Computed values

Pb2ScVO6 (space group Amm2) / SevenNet-l3i5+D3(BJ) (machine-learned potential) / bulk modulus 85 GPa
orthorhombic Fe4V (space group Fmmm) / PBEsol / magnetic moment 1.54 μB per atom
orthorhombic O6PbSrTi2 (space group Imm2) / PBE / longest distance from Pb to its first shell of neighbours 3.221 Å
GaN (space group P-6m2) / vdW-DF-C09 (remark: doubtful: it relaxed to a cell whose proportions differ from the given one's by over 8%) / volume 12.9 Å³ per atom; vs measured: GaN (P63mc): volume = 11.52 Å³/atom (diffraction)
monoclinic CoPdSi2 (space group P2_1/m) / PBE / formation energy -0.54 eV per atom
BiSbTe3, sheet, +1.5% uniaxial strain in its plane, at right angles to a shortest lattice vector, other dimensions held / LDA / theoretical band gap 0.57 eV
orthorhombic MoNi2W (space group Pmm2), +0.8% biaxial strain in the (100) plane / PBEsol / lattice constant a 2.602 Å / lattice constant b 4.278 Å / lattice constant c 4.652 Å / density 12.74 g/cm³ / mean distance to the nearest neighbour 2.593 Å / shortest distance from W to its first shell of neighbours 2.601 Å
monoclinic AlAs3GaIn (space group Cm) / HSE06@PBE / theoretical band gap 1.25 eV
rhombohedral Cl2Li5N (space group R-3m), +0.75% uniaxial strain along [1-100] / PBEsol (remark: without LO-TO splitting) / highest zone-center phonon 655 cm⁻¹
cubic Cl3CsTl (space group Fm-3m) / PBE / electron effective mass 0.30 electron masses
monoclinic As2Cl2SnV (space group P2/m), at 1.5 GPa / rVV10 / magnetic moment 0.14 μB per atom
rhombohedral Ge9Si (space group R3m), -1.5% biaxial strain in the (10-10) plane / Tersoff (force field) / volume 21.8 Å³ per atom
orthorhombic NiO3Sc (space group Pnma) / r2SCAN / largest spin moment on one atom 1.820 μB
trigonal HfIn2Si2Zr (space group P-3m1), at 6 GPa / PBE / volume 18.5 Å³ per atom
hexagonal Mn2PbSb (space group P-6m2) / PET-OMat-S (machine-learned potential) / lowest optical phonon at the zone centre (negative if imaginary) 93.99 cm⁻¹
monoclinic MoP4Ta2V (space group Pm) / PBE / density 8.625 g/cm³ / mean distance to the nearest neighbour 2.450 Å / lattice constant a 5.802 Å / lattice constant b 3.311 Å / lattice constant c 6.340 Å / β of the conventional cell 90.02 °
GeS, nanosheet, +2.4% biaxial strain in its plane / r2SCAN / ionization energy 5.39 eV
trigonal O9TeW2 (space group P-3m1) / PET-OMAD-S (machine-learned potential) / shear modulus (Hill average) 121.3 GPa / Young's modulus (Hill average) 306.8 GPa / elastic constant C11 375.5 GPa / elastic constant C12 101.8 GPa / elastic constant C13 173.8 GPa / elastic constant C33 303.3 GPa
Al8P7As (space group Pmm2), +2% uniaxial strain along [010] / r2SCAN / hole mass (harmonic mean over directions) 0.353 m_e
cubic AgAuInPd (space group F-43m) / r2SCAN / density of states within about 0.2 eV of the Fermi level 0.295 states/eV per atom / mean Fermi velocity 12.47 10⁵ m/s
tetragonal O3PbSn (space group P4mm) / GW (G0W0 from PBE) / theoretical band gap 2.49 eV; vs measured: O3PbSn (Fd-3m): band gap = 2.8 eV (powder, UV-vis diffuse reflectance)
tetragonal CsMn2P2 (space group I4/mmm) / WC (remark: doubtful: the run may have ended in a false, metastable or unconverged electronic or spin state) / magnetic moment 0.71 μB per atom
tetragonal perovskite BaO3Ti, +1% biaxial strain in the (001) plane / PBEsol / energy relative to the unstrained cell 2.224 meV/atom / mean in-plane stress, positive in tension 2.966 GPa
monoclinic As2GeOSi (space group P2_1) / SevenNet-l3i5 (machine-learned potential) (remark: doubtful: it relaxed to a cell whose proportions differ from the given one's by over 8%) / bulk modulus 19 GPa